non-crystalline In–Ga–Zn oxide with [In]:[Ga]:[Zn] = 1:3:6, O atom (neighbours Zn at 1.91 Å (which has 3 O), Zn at 1.97 Å (4 O), Zn at 2.17 Å (4 O), In at 2.18 Å (5 O); 1.92 Å from the defect) at an O vacancy holding one H (charge 0; as H on metal; the missing O was bonded to 1 In and 2 Zn; nearest metals Zn at 1.8 Å, In at 2.2 Å, Zn at 2.5 Å, Zn at 2.8 Å and Zn at 3.0 Å) / HSE06 on r2SCAN geometries (remark: a learned potential made the glass; it may ionize in a larger cell; this form is never the stable one in HSE06) / net s spin on the atom (in its PAW sphere): 0.010 electrons / net p spin on the atom (in its PAW sphere): 0.074 electrons
amorphous Ga-Zn-O with Ga:Zn = 1:1, O atom (neighbours Ga at 1.84 Å (which has 4 O), Zn at 1.86 Å (3 O), Zn at 1.87 Å (4 O); 2.8 Å from the defect) at interstitial H (charge 0; as H on metal; nearest metals Zn at 1.8 Å, Zn at 1.9 Å, Zn at 3.0 Å, Ga at 3.2 Å and Zn at 3.3 Å) / r2SCAN meta-GGA (remark: a learned potential made the glass; the structure isn't a minimum in HSE06; this form is never the stable one in HSE06) / isotropic ¹⁷O hyperfine coupling: -14.0 MHz / principal ¹⁷O hyperfine value (smallest in size): 2.4 MHz / principal ¹⁷O hyperfine value (middle in size): 2.5 MHz / principal ¹⁷O hyperfine value (largest in size): -46.8 MHz
gas-phase reaction Cu(acac)(PEt3) → Cu(acac) + PEt3, acac: acetylacetonato / CCSD(T)//PBE0-D3(BJ) / bond dissociation enthalpy at 298 K: 187.2 kJ/mol
SiC (silicon carbide) in P6$_3$mc, hexagonal, single Shockley stacking fault (2,4) on (0001), 6H polytype, Zhdanov numbers counted towards the Si face, repeated every 45 Å / r2SCAN meta-GGA (remark: not checked against measurements) / calculated band gap narrowing: 0.169 eV / valence band edge relative to the perfect crystal's: 0.011 eV / conduction band edge relative to the perfect crystal's: -0.158 eV
gaseous HfCp2(OH)2, name: bis(cyclopentadienyl)dihydroxohafnium / B2GP-PLYP-D3(BJ)//ωB97X-D3(BJ) (remark: not checked against measurements) / vertical ionization energy: 8.27 eV / adiabatic ionization energy: 7.75 eV
interstitial O at the Σ9 (221)[1-10] symmetric tilt grain boundary in fluorite CoSi2, most stable interstitial site, one solute atom per 1.27 nm² / r2SCAN meta-GGA (remark: not checked against measurements) / segregation energy from an interstitial site in bulk CoSi2 (negative if bound): -1.18 eV
In$_2$RuLi in Fm$\bar{3}$m, cubic / RPBE / lattice constant a: 6.5845 Å; vs measured: a = 6.439 Å (diffraction)
*SiI$_3$OCH$_3$ → *CH$_3$O + *SiI$_3$ on the Si-terminated (10$\bar{1}$2) facet of TaSi$_2$ / harmonic transition-state theory on r2SCAN+rVV10//rev-vdW-DF2 (remark: the same calculation in rev-vdW-DF2 missed its lab check on barriers; the path may rise further; only an estimate, as no saddle converged; further bonds break past the saddle) / log10 of the forward rate constant in s⁻¹ (200 °C): 7.7 / log10 of the forward rate constant in s⁻¹ (300 °C): 8.4 / log10 of the forward rate constant in s⁻¹ (400 °C): 9.0 / log10 of the backward rate constant in s⁻¹ (300 °C, per site at unit coverages): -2.8 / log10 of the reaction probability per collision from the gas (300 °C): -4.0
a-Si$_3$N$_4$ surface at coverages of 4.3 nm⁻² for NH$_2$ and 4.3 nm⁻² for NH, N atom (bonded to 2 C, and to Si of the surface) of intact adsorbed pyridine, coverage 0.86 per nm² / r2SCAN ΔSCF on r2SCAN+rVV10 geometries (remark: its lab check passed, but had no case like this; one small patch, and a learned potential made the glass; the surface is metastable, as it has a lower form) / initial-state part of the N 1s shift (relative to the substrate's own line): 2.87 eV
Si (silicon), H-Pd pair (H$_{\mathrm{i}}$–Pd$_{\mathrm{Si}}$), charge -1, C1 but nearly Cs symmetry, atom: the defect's H, with 1 Pd as neighbours / r2SCAN meta-GGA (remark: the structure may be metastable in r2SCAN; the ground state's spin is unsure) / on-site force constant (stiffest axis, with all other atoms held): 12.5 eV/Å² / on-site force constant (middle axis, with all other atoms held): 0.53 eV/Å² / on-site force constant (softest axis, with all other atoms held): 0.25 eV/Å² / harmonic zero-point energy with H less that with D: 44 meV
[Ni(H$_2$O)$_6$]²⁺ + C$_4$H$_4$O$_5$²⁻ = [Ni(C$_4$H$_4$O$_5$)(H$_2$O)$_5$] + H$_2$O (aqueous), ligand, in any protonation state: L-malate / r2SCAN-D4/SMD//B3LYP-D4 with 12 explicit outer waters (remark: the same calculation in ωB97M-V/SMD missed its lab check; the method's mean absolute error on like measurements is 1.9 log units) / log10 of the binding constant at 25 °C: 8.7
polar Pca2₁ phase of Hf$_{0.5}$Zr$_{0.5}$O$_2$ with 12.5 cat.% V and N on 6.25% of anion sites, stress-free, one quasi-random Hf14Zr14V4O60N4 cell, single domain, axis 1 the long one and 3 along the polarization as counted from fluorite / DFT-LDA (remark: not checked against measurements; uncertain, as one strain is very soft) / piezoelectric constant d33: -2.9 pm/V / piezoelectric constant d31: -7.9 pm/V / piezoelectric constant d32: -2.9 pm/V / piezoelectric constant d15: -8.2 pm/V / piezoelectric constant d24: 10.4 pm/V
bare Ru(0001), reaction [C6H17N2Si]* + HfCpCl3 → Cl* + [C6H17N2Si]Hf(C5H5)Cl2* (HfCpCl3 = trichloro(cyclopentadienyl)hafnium) at a full inhibitor layer of bis(dimethylamino)dimethylsilane (bound by SiMe2(NMe2)2 → SiC6H17N2* + ½ H2; 1.9 per nm²), 1.57 nm² cell, gas at 10 Pa / transition-state theory on optB88-vdW//r2SCAN+rVV10 (remark: not checked against measurements; from a constrained structure, not a true saddle; with estimated vibrations) / log10 of the rate constant of the reaction from the adsorbed state in s⁻¹ (250 °C): 0.7
AlN (aluminum nitride), Si-on-Al substitution, charge +1, no free-carrier scattering, 1e20 defects/cm³, averaged over directions / r2SCAN + T-matrix and Boltzmann transport (remark: this method missed its lab check on dopants that give free carriers; the defect's scattering is probably a little low) / reduction of the lattice thermal conductivity at 300 K: 11 % / added thermal resistivity at 300 K: 0.35 m K/kW
the aqueous conversion of C4H4O4 (singlet, protonated at carboxyl O ×2) to C4H4O4 (singlet, closed by a hydrogen bond from an acidic OH to another of its oxygens, protonated at carboxyl O ×2), ligand, in any protonation state: maleate / ωB97M-V/SMD//B3LYP-D4 with 12 explicit outer waters and a learned potential's vibrations (remark: not checked against measurements; unsure by about 10 kJ/mol) / standard Gibbs energy change at 25 °C: 19.0 kJ/mol
bare Co(0001) surface, reaction HfCl4 → HfCl3* + Cl* at a full inhibitor layer of butanethiol (bound by BuSH → C4H9S* + ½ H2; 6.1 per nm²), less one molecule per cell,, 1.47 nm² cell / r2SCAN+rVV10 (remark: not checked against measurements) / reaction energy (from the separated reactants to the adsorbed products): -0.55 eV